Simulation summary

Q: What does DFT-LDA give for mercury peroxide in Pa-3 (15 GPa)?
A: The density of states within about 0.4 eV of the Fermi level is 0.231 states/eV per atom.

Task: estimate the r²SCAN+D3(BJ) result for NS$_{2}$O in P-1 (2 GPa).
Answer: calculated band gap 1.88 eV

Task: estimate the DFT (PBEsol) result for MgH$_{2}$CdO$_{2}$Cl$_{2}$ in P3m1.
Answer: volume 13.8 Å³ per atom

Task: estimate the PBEsol+DMFT result for hexagonal MnCoGe in P6$_{3}$/mmc (ε_[11-20] = +3%, uniaxial).
Answer: largest lasting moment of a d shell in the paramagnet 3.169 μB and largest instantaneous moment of a d shell 3.405 μB

Q: What does hybrid DFT (HSE06) give for MgZn3O4 in Amm2?
A: The calculated smallest direct gap is 3.038 eV.
Experiment gives Mg0.25Zn0.75O (alloy, wurtzite, P63mc) a band gap of 3.8 eV (film, 300 K, optical absorption).

Task: estimate the PET-OMat-S+D3(BJ) (machine-learned potential) result for K$_{2}$SrCd$_{2}$S$_{4}$ in C2/m.
Answer: elastic Debye temperature 219.1 K

Q: What does DFT-LDA give for L21 TiCo$_{2}$Ga ((001)-plane biaxial strain: +4.5%)?
A: The net magnetic moment is 0.05 μB per atom.
As measured, unstrained TiCo2Ga (Fm-3m) has a saturation moment per atom of 0.188 μB (at 4.2 or 5 K).

Task: estimate the PBEsol on HSE06 bands + spin-orbit coupling result for wurtzite BP in P63mc (remark: doubtful).
Answer: electron mobility at 300 K (mean over directions) 3566 cm²/(V s), electron mobility at 300 K (in the basal plane) 2827 cm²/(V s), electron mobility at 300 K (along c) 5044 cm²/(V s), electron mobility at 300 K (in the strained plane, on average) 2827 cm²/(V s), electron mobility at 300 K (normal to the strained plane) 5044 cm²/(V s) and hole mobility at 300 K (mean over directions) 2018 cm²/(V s)
Experiment gives BP (F-43m) an electron mobility of 40 cm²/(V s) (300 K), an electron mobility of 120 cm²/(V s) (300 K, drift mobility, purest material) and a hole mobility of 70 cm²/(V s) (300 K). Experiment gives BP (zincblende, F-43m) an electron mobility of 40 cm²/(V s) (300 K, approximate).

Task: estimate the PET-OMat-S (machine-learned potential) result for TlGeI$_{3}$ in R-3.
Answer: volume 44.4 Å³ per atom

Task: estimate the DFT (r2SCAN) result for SrCaSnO$_{4}$ in Pmc2$_{1}$.
Answer: density 5.289 g/cm³, mean distance to the nearest neighbour 2.176 Å, lattice constant a 3.314 Å, lattice constant b 5.925 Å, lattice constant c 9.925 Å and mean distance from Ca to its 7 nearest neighbours 2.472 Å

Q: What does mBEEF give for LaZr$_{5}$Al$_{4}$ in P4/mmm?
A: The calculated band gap is 0.00 eV.

Q: What does hybrid DFT (HSE06) give for CuAu2SbSe4 in I-4?
A: The highest zone-centre vibration of the computed cell is 225.7 cm⁻¹.

Q: What does DFT (PBEsol) give for HfTiInAl in P4mm?
A: The resistivity times mean free path, ρλ (mean over directions) is 11.08 10⁻¹⁶ Ω m², the resistivity times mean free path, ρλ (in the basal plane) is 8.215 10⁻¹⁶ Ω m², the resistivity times mean free path, ρλ (along c) is 36.54 10⁻¹⁶ Ω m², the Poisson's ratio (Hill average) is 0.265, the longitudinal speed of sound in a polycrystal is 4.844 km/s and the transverse speed of sound in a polycrystal is 2.738 km/s.

Q: What does rev-vdW-DF2 give for Re$_{5}$Ga in Cmmm ((100)-plane biaxial strain: +3%)?
A: The volume is 15.1 Å³ per atom.

Q: What does PBEsol+DMFT give for FeCd$_{2}$Ag in P4/mmm ((001)-plane biaxial strain: +2%)?
A: The largest lasting moment of a d shell in the paramagnet is 2.263 μB and the largest instantaneous moment of a d shell is 2.508 μB.

Task: estimate the DFT (r2SCAN) result for NbRuAs in F-43m.
Answer: hole mass (harmonic mean over directions) 0.604 m_e

Task: estimate the DFT (r2SCAN) result for CaTlInBr$_{2}$Cl$_{2}$ in Cm.
Answer: hole mass (harmonic mean over directions) 1.855 m_e, highest zone-centre vibration of the computed cell 235.2 cm⁻¹ and energy of mixing from CaTlInBr4 and CaTlInCl4 in the Cm structure 3.546 meV/atom

Task: estimate the MACE-MPA-0 (machine-learned potential) result for cadmium metatantalate in C2/m.
Answer: volume 13.9 Å³ per atom

Task: estimate the r²SCAN-L result for MnP-type WP in Pnma (+1% biaxial strain in the (010) plane).
Answer: density of states within about 0.2 eV of the Fermi level 0.459 states/eV per atom, energy relative to the unstrained cell 3.897 meV/atom and mean in-plane stress, positive in tension 4.377 GPa

Q: What does r²SCAN+rVV10 give for Zr$_{2}$TiSe$_{3}$Te$_{3}$ in P3m1?
A: The formation energy is -1.24 eV per atom.

Task: estimate the optPBE-vdW result for Ba$_{4}$Tl$_{3}$InAs$_{4}$ in Cm.
Answer: mean electron effective mass 0.38 electron masses

Task: estimate the r²SCAN+D4 result for cesium iodate in R3m.
Answer: lowest optical phonon at the zone centre (negative if imaginary) 81.97 cm⁻¹, mean electronic relative permittivity 3.259, long-wavelength refractive index (mean over directions) 1.805 and birefringence (extraordinary less ordinary index) -0.117

Q: What does SevenNet-0 (machine-learned potential) give for Y3AlAs4 in R3m?
A: The lowest optical phonon at the zone centre (negative if imaginary) is 25.97 cm⁻¹.

Task: estimate the evGW@r²SCAN result for MgSnBr$_{6}$ in R-3 ((0001)-plane biaxial strain: +3%).
Answer: calculated smallest direct gap 3.471 eV